When yttrium niobium oxide (YNbO4) (space group P2/c) (-1.5% biaxial strain in the (010) plane) is calculated with HSE06@PBE, the calculated minimum vertical band gap is 5.743 eV. Experimentally, unstrained YNbO4 (monoclinic fergusonite, C2/c) has a band gap of 4.56 eV (powder, 300 K, diffuse reflectance).

We ran r2SCAN meta-GGA on lanthanum scandium oxide (LaScO3) (space group C2/m) (-1.5% biaxial strain in the (100) plane) and found that its calculated minimum vertical band gap is 3.637 eV. Experimentally, unstrained LaScO3 (Pnma) has a band gap of 6.0 eV (onset of optical conductivity).